When antiperovskite Lu3InN in Pm-3m is calculated with r2SCAN, the V/N is 20.2 Å³/atom. When it is measured, the volume is 20.39 Å³/atom (diffraction). When a TiTaSe(001) slab in P4/nmm is calculated with r2SCAN+rVV10, the work function is 3.99 eV. We ran DD-RSH-CAM with spin-orbit coupling on ZnAl2S4 in I-4 and found that its offset of the lowest direct gap above the band gap calculated with DD-RSH-CAM is 0.03 eV. We ran r2SCAN+rVV10 on a WPd4(0001) slab in R-3m and found that its surface energy is 1.73 J/m². We ran r2SCAN on a BaCa3Ti8F40(011) slab in Cm and found that its surface energy is 0.22 J/m². We ran r2SCAN on a Hf5TaGe4(111) slab in P4/m and found that its work function is 4.23 eV. We ran r2SCAN on Nb16Al4C12O in P63/mmc (NM calculation) and found that its E_f is -0.75 eV per atom. When the (101) surface of Zn2GeTe4 in I-42m is calculated with r2SCAN (remark: on (101), next to Te and Zn), the dissociation barrier of adsorbed H2 (r2SCAN) is 0.91 eV, the ΔE‡_diss from H2(g) (r²SCAN) is 0.856 eV, the r2SCAN final-state (FS) energy of H2 split into neighbouring adsorbates is 0.73 eV and the r2SCAN transition-state energy for H2 dissociation is 0.86 eV. We ran r2SCANh on Mg3MoO6 in R3 and found that its magnetic moment is 0.00 μ_B/atom. We ran HSE06 on Ce4Si3S12 in R3c and found that its computed VBM–CBM gap is 3.00 eV. As measured, it has a band gap of 2.38 eV (trigonal). We ran optB86b-vdW on Y3C2 in P-3m1 and found that its barrier height for layer gliding is 4.54 meV/Å² and its interlayer sliding barrier (at the harder gap if there are two) is 4.54 meV/Å². When GdTaO4 in P2/c is calculated with PBEsol, at the ground state's structure, the predicted Ce³⁺ 5d level position below the host CBM is 0.17 eV. When Hf2ZrFe9 in R-3m is calculated with r2SCAN, the V/N is 14.0 Å³/atom. We ran r2SCAN on Hf5TiN6 in C2/m and found that its B0 is 278 GPa. When a LaAl3(210) slab in Pm-3m is calculated with r2SCAN (remark: perhaps lowered by a distortion), the surface energy is 0.51 J/m². When cubic GeTe in Fm-3m is calculated with r2SCAN+rVV10, the magnetic moment is 0.00 μ_B/atom. We ran r2SCAN+rVV10 on K2AgTaTe4 in Fddd and found that its V/N is 35.8 Å³/atom. When the (010) surface of HgCd2Te3 in Cc (against: CdTe) is calculated with r2SCAN+rVV10, the depth of the valence band maximum below the vacuum level in semilocal DFT is 5.40 eV and the electron affinity (semilocal DFT) is 4.80 eV. We ran r2SCAN on DyHfN2 in R-3m and found that its B0 is 228 GPa. When Y8Sc18VN27 in C2/m is calculated with r2SCANh (remark: the magnetic order is undecided), the max. atomic moment is 1.54 μ_B and the Js is 0.04 T. We ran r2SCAN on Mn3Fe in P1 (remark: the magnetic order is undecided) and found that its max. atomic moment is 3.74 μ_B, its Js is 0.15 T, its absolute spin polarisation at the Fermi level is 4 % and its energy of the lowest non-ferromagnetic order relative to the ferromagnetic state is -174 meV per magnetic atom. When wurtzite InSb is calculated with r2SCAN, the shear modulus is 22 GPa and the tensile modulus is 57 GPa. In experiments on InSb (zincblende, F-43m), the shear modulus is 24.2 GPa (isotropic polycrystal average) and the Young's modulus is 61.9 GPa (isotropic polycrystal average). We ran r2SCAN on Nd4O4Se3 in Amm2 and found that its shear modulus is 35 GPa and its tensile modulus is 92 GPa. We ran HSE06 on HfTi7V16O56 in R-3 and found that its computed VBM–CBM gap is 3.55 eV.